Simulation summary

| formula | symmetry | case | method | result | lab value |
|---|---|---|---|---|---|
| rhombohedral tetraphosphorus trisulfide | R3m, rhombohedral | - | r²SCAN+rVV10 | ρ_calc 2.17 g/cm³; E_hull (compound itself excluded from the hull) 5 meV/atom; E_coh per atom 3.50 eV per atom | P4S3 (Pnma): density 2.03 g/cm³ (290 K, flotation) |
| trigonal Cr3Si2O7 | P-3m1, trigonal | - | r²SCAN+U | net magnetization 0.00 μ_B/atom | - |
| monoclinic (ClO2)BF4 | Cc, monoclinic | - | r²SCAN+rVV10 | net magnetization 0.00 μ_B/atom | - |
| tetragonal Ca4EuO5 | I4/m, tetragonal | - | r2SCAN | net magnetization 0.70 μ_B/atom | - |
| monoclinic MnRuCl6 | C2, monoclinic | - | r²SCAN+rVV10 | ρ_calc 3.36 g/cm³; E_hull (compound itself excluded from the hull) -16 meV/atom; E_coh per atom 3.39 eV per atom; N(EF) 0.23 per eV per atom | - |
| Ruddlesden-Popper SrLa2Al2O7 | - | - | PBE0 | calculated smallest valence-to-conduction band separation at the same k-point 5.48 eV; ρ_calc 6.13 g/cm³; E_hull (compound itself excluded from the hull) 4 meV/atom | - |
| monoclinic NaLuO2 | C2/m, monoclinic | - | r2SCAN | net magnetization 0.00 μ_B/atom | - |
| tetragonal manganese monosulfide | P4/nmm, tetragonal | - | PBE | net magnetization 0.00 μ_B/atom | - |
| orthorhombic Ni9Ga | Amm2, orthorhombic | - | PBE | compression modulus 190 GPa | - |
| cubic BaGd2O4 | Fd-3m, cubic | - | r2SCAN | largest atom-resolved magnetic moment 6.86 μ_B; volume magnetization μ0M 0.00 T; energy by which FM order is favored over the best competing order -4 meV per magnetic atom | - |
| LiCr2F6 | Pc | - | r²SCAN+U | average volume per atom 11.3 Å^3/atom | - |
| trigonal DyCuS2 | P3m1, trigonal | - | vdW-DF3-opt2 | ρ_calc 6.03 g/cm³; E_hull (compound itself excluded from the hull) 27 meV/atom | - |
| AgCuSe | P212121 | - | r2SCAN | net magnetization 0.00 μ_B/atom | - |
| Mn3GeC | Pm-3m | - | r2SCAN | ρ_calc 6.48 g/cm³; E_hull (compound itself excluded from the hull) 40 meV/atom; E_coh per atom 4.33 eV per atom; N(EF) 0.67 per eV per atom | - |
| TiNb | P21/m | - | r2SCAN | net magnetization 0.01 μ_B/atom | - |
| Tl2GeTe3 | Pnma | - | HSE06 | calculated energy gap 0.74 eV | - |
| hexagonal Cs3Ho2F9 | P63/mmc, hexagonal | - | HSE06 | ρ_calc 4.38 g/cm³; E_hull (compound itself excluded from the hull) 109 meV/atom | - |
| orthorhombic SrRh3Ge2 | Imma, orthorhombic | - | r2SCAN | ρ_calc 8.55 g/cm³; E_hull (compound itself excluded from the hull) -55 meV/atom; E_coh per atom 5.08 eV per atom; N(EF) 0.35 per eV per atom | - |
| tetragonal Fe5SiB2 | I4/mcm, tetragonal | - | PBE | largest atom-resolved magnetic moment 2.06 μ_B; volume magnetization μ0M 1.30 T; unsigned degree of spin polarisation at EF 34 %; energy by which FM order is favored over the best competing order 26 meV per magnetic atom | saturation moment per atom 1.133 μB (tetragonal Cr5B3 type, ceramic, 5 K, SQUID magnetometry) |
| trigonal Ta3C2S2 | P-3m1, trigonal | without spin polarization | PBE | average volume per atom 16.5 Å^3/atom | - |
| cubic LaAuTe | F-43m, cubic | - | PBE | net magnetization 0.00 μ_B/atom | - |
| Rb2CuSbBr6 | I4/m | - | HSEsol | calculated smallest valence-to-conduction band separation at the same k-point 2.48 eV; ρ_calc 4.51 g/cm³ | - |
| tetragonal samarium oxide bromide | P4/nmm, tetragonal | - | PBE | average volume per atom 24.1 Å^3/atom | volume 20.50 Å³/atom (diffraction) |
| monoclinic AuSc2F8 | C2/m, monoclinic | - | r²SCAN+rVV10 | ρ_calc 3.81 g/cm³; E_coh per atom 5.08 eV per atom | - |
| trigonal BeAlB | P-3m1, trigonal | - | r2SCAN | formation energy -0.07 eV per atom | - |
| OsAsTe | P21/c | no spin | r2SCAN | average volume per atom 20.1 Å^3/atom | - |
| hexagonal NaRh2Zn3 | P6/mmm, hexagonal | - | r2SCAN | ρ_calc 7.16 g/cm³; E_coh per atom 2.95 eV per atom; N(EF) 0.624 per eV per atom | - |
| Cs2MgSn2Sb4 | Ibam | - | PBE | net magnetization 0.00 μ_B/atom | - |
| rhombohedral BaSrHg2O4 | R-3m, rhombohedral | - | HSE06 | calculated energy gap 4.06 eV | - |
| Rb3Au3P2 | R-3m | - | r²SCAN+rVV10 | ρ_calc 6.68 g/cm³; E_hull (compound itself excluded from the hull) -51 meV/atom; E_coh per atom 3.18 eV per atom | - |
| monoclinic BeCoTe2O6 | P21, monoclinic | - | r²SCAN+U | calculated energy gap 3.10 eV | - |
| AuXeF3 | Cm | - | r²SCAN+D4 | average volume per atom 20.5 Å^3/atom | - |